r2SCAN run on AcRh6Sn4 (space group P-6m2, hexagonal) finished: average volume per atom = 18.8 A^3/atom
r2SCAN run on MgAs2 (space group C2/m, monoclinic) finished: average volume per atom = 20.8 A^3/atom
r²SCAN+rVV10 run on mayenite electride (Ca6Al7O16) finished: average volume per atom = 14.8 A^3/atom [experiment: volume = 14.79 Å³/atom (diffraction)]
r²SCAN+rVV10 run on BaCuScS3 (space group Cmcm, orthorhombic) finished: average volume per atom = 21.1 A^3/atom
r²SCAN+rVV10 run on CoSeBr (space group Pmmn, orthorhombic) finished: average volume per atom = 20.9 A^3/atom
r²SCAN+rVV10 run on CaHg2Se2S (space group Cmc21, orthorhombic) finished: average volume per atom = 24.9 A^3/atom
HSE06+D3 run on ZnInSbSe (space group R3m) finished: average volume per atom = 28.1 A^3/atom
r2SCAN run on CaMnSi (space group P4/nmm, tetragonal) finished: average volume per atom = 20.7 A^3/atom [experiment: volume = 20.81 Å³/atom (diffraction)]
r2SCAN run on LaRhCu (space group Pnma, orthorhombic) finished: average volume per atom = 19.5 A^3/atom
r2SCAN run on Mg7Ga (space group P-6m2, hexagonal) finished: average volume per atom = 21.3 A^3/atom
r²SCAN+rVV10 run on LiN2 (space group P63/mmc, hexagonal) finished: average volume per atom = 9.5 A^3/atom
r2SCAN run on BaInGeH (space group P3m1, trigonal) finished: average volume per atom = 23.9 A^3/atom
r2SCAN run on Ti8C5 (space group R-3m, rhombohedral) finished: average volume per atom = 12.4 A^3/atom
HSE06 run on Ba2Sr2CaTi5O15 (space group Pm, monoclinic) finished: average volume per atom = 12.2 A^3/atom
r2SCAN run on Sr2BeSi2O7 (space group P-421m) finished: average volume per atom = 12.5 A^3/atom
r2SCAN run on Zr3Cu4Ge4 (space group Immm, orthorhombic) finished: average volume per atom = 15.7 A^3/atom